Relaxed structures from a DFT study of InP (F-43m) with Ca on 3.12% of the In sites (6.1×10²⁰ cm⁻³); periodic array of neutral dopants, at the undoped r2SCAN+rVV10 lattice

They can include metastable forms, forms that only their symmetry keeps from distorting, and reference structures, such as a clean host or a free molecule. Many lattices were held, and may come from another functional.

A doped cell (1 Ca, 31 In and 32 P atoms), relaxed in r2SCAN on the undoped crystal's lattice:
64
Lattice="11.7714 0 0 0 11.7714 0 0 0 11.7714" pbc="T T T"
Ca 0 0 0
In 5.886 0 0
In 2.963 2.963 0.021
In 0 5.886 0
In 5.886 5.886 0
In 8.809 8.809 0.021
P 7.362 1.472 1.472
P 4.435 4.435 1.479
P 10.299 4.409 1.472
P 7.337 7.337 1.479
P 1.472 7.362 1.472
P 4.409 10.299 1.472
P 1.569 1.569 1.569
P 10.202 10.202 1.569
In 5.889 2.94 2.94
In 2.94 5.889 2.94
In 8.831 5.882 2.94
In 5.882 8.831 2.94
In 2.963 0.021 2.963
In 0.021 2.963 2.963
In 11.75 8.809 2.963
In 8.809 11.75 2.963
P 4.435 1.479 4.435
P 10.299 1.472 4.409
P 1.479 4.435 4.435
P 7.357 4.414 4.414
P 10.292 7.337 4.435
P 4.414 7.357 4.414
P 1.472 10.299 4.409
P 7.337 10.292 4.435
In 0 0 5.886
In 5.886 0 5.886
In 2.94 2.94 5.889
In 8.831 2.94 5.882
In 0 5.886 5.886
In 5.886 5.886 5.886
In 2.94 8.831 5.882
In 8.831 8.831 5.889
P 7.337 1.479 7.337
P 10.292 4.435 7.337
P 1.479 7.337 7.337
P 4.435 10.292 7.337
P 1.472 1.472 7.362
P 4.414 4.414 7.357
P 7.357 7.357 7.357
P 10.299 10.299 7.362
In 8.809 0.021 8.809
In 5.882 2.94 8.831
In 11.75 2.963 8.809
In 2.94 5.882 8.831
In 8.831 5.889 8.831
In 0.021 8.809 8.809
In 5.889 8.831 8.831
In 2.963 11.75 8.809
P 10.202 1.569 10.202
P 1.569 10.202 10.202
P 4.409 1.472 10.299
P 1.472 4.409 10.299
P 7.337 4.435 10.292
P 4.435 7.337 10.292
P 10.299 7.362 10.299
P 7.362 10.299 10.299
In 8.809 2.963 11.75
In 2.963 8.809 11.75
